- Ba2AuAs (R3m, No. 160): r2SCAN+D3(BJ) calculated band gap 0.86 eV
- HfPb2SiO8 (I-4m2, No. 119), with the lattice vectors of HfSn2SiO8: HSE06 hybrid DFT calculated band gap 3.23 eV
- thortveitite (scandium disilicate) (C2/m, No. 12): HSE06 hybrid DFT calculated band gap 6.39 eV
- In2GaPAs2 (P3m1, No. 156), with the lattice vectors of In2GaPSb2: HSE06 hybrid DFT calculated band gap 0.00 eV
- Ba2LaPdO6 (Fm-3m, No. 225): HSE06 hybrid DFT calculated band gap 0.00 eV
- LiCuInAlS4 (I-4, No. 82): HSE06 hybrid DFT calculated band gap 2.83 eV
- W4MoC4 (I4/m), on the lattice of Ta4MoC4: HSE06 hybrid DFT calculated band gap 0.00 eV
- Cs2Cd2BrCl5 (Cm, No. 8): DFT (PBEsol) calculated band gap 3.05 eV
- SbTaO4 (I4_1/a, No. 88): r2SCAN meta-GGA calculated band gap 2.69 eV; vs experimental value: SbTaO4 (Pna21): band gap 3.7 eV (powder, diffuse reflectance)
- orthorhombic perovskite yttrium indium oxide, (010) plane strained biaxially by -0.8%: optB88-vdW calculated band gap 2.89 eV; vs experimental value: unstrained YInO3 (P63cm): band gap 3.8 eV (powder, diffuse reflectance edge)
- Ga3NPAs (Imm2, No. 44), with the lattice vectors of Al3NPAs: HSE06 hybrid DFT calculated band gap 0.76 eV
- RbF2 (I4/mmm, No. 139), uniaxial strain ∥ [100]: +2%: LDA (VWN) calculated band gap 0.00 eV
- blue gold (AuIn2), uniaxial strain ∥ [110]: -0.75%: HSE06 hybrid DFT calculated band gap 0.00 eV; vs experimental value: unstrained AuIn2 (Fm-3m): band gap 0 eV (a metal, no gap)
- Sn3SiO8 (Immm, No. 71): HISS calculated band gap 4.59 eV
- thortveitite-type lutetium pyrosilicate: DFT-LDA calculated band gap 4.54 eV; vs experimental value: optical gap 7.15 eV (10 K, exciton peak in synchrotron VUV luminescence excitation)
- cubic strontium titanate, [110]–[001] shear strain: +2.25%: HSE06 hybrid DFT calculated band gap 3.25 eV; vs experimental value: unstrained SrTiO3 (Pm-3m): band gap 3.2 eV (powder, photoelectrochemical photocurrent spectrum)
- Ti6Al3C2N (Cm), +1.2% biaxial strain in the (010) plane: DFT (PBEsol) calculated band gap 0.00 eV
- MgZn2Te3 (P-4m2, No. 115): DFT-LDA calculated band gap 1.30 eV
- Rh6GaSn (Cmmm): DFT (PBEsol) calculated band gap 0.00 eV
- PbSn4SeTe4 (I4mm): PBEsol+SOC (remark: doubtful: the gap is so narrow that the bands may be crossed or inverted) calculated band gap 0.03 eV
- zinc metagermanate ilmenite, (11-20) plane strained biaxially by +1.5%: DFT (PBEsol) calculated band gap 2.23 eV
- MnP-type nickel germanide: AM05 calculated band gap 0.00 eV
- Ce3Ni2O6 (I4/mmm, No. 139): HSE06 hybrid DFT calculated band gap 0.00 eV
- TaPd2 (Immm, No. 71), (100) plane strained biaxially by -2.25%: DFT-LDA calculated band gap 0.00 eV
- eta-Ti3N2 (R-3m, No. 166), pressurized to 5 GPa: HSE06 hybrid DFT calculated band gap 0.00 eV
- Rb4H2ClBr (P2/m, No. 10), pressurized to 6 GPa: HSE06 hybrid DFT calculated band gap 4.78 eV
- Ta4C2SiGe (P-6m2, No. 187): HSE06 hybrid DFT calculated band gap 0.00 eV
- SrBa3S4 (R-3m, No. 166), with the lattice vectors of SrPb3S4: HSE06 hybrid DFT calculated band gap 2.80 eV
- TaNbAl4 (F-43m, No. 216): PBEsol+DMFT calculated band gap 0.00 eV
- strontium zinc oxide (Cmcm, No. 63), with the lattice vectors of BaZnO2: DD-RSH-CAM calculated band gap 4.38 eV; vs experimental value: SrZnO2 (Pnma): band gap 3.95 eV (nanostructure, optical absorption edge)
- NaInS2 (P3m1, No. 156): HSE06 hybrid DFT calculated band gap 2.81 eV; vs experimental value: NaInS2 (R-3m): band gap 2.3 eV
- ScCd2BiO6 (R3, No. 146), with the lattice vectors of ScZn2BiO6: r2SCAN meta-GGA calculated band gap 2.29 eV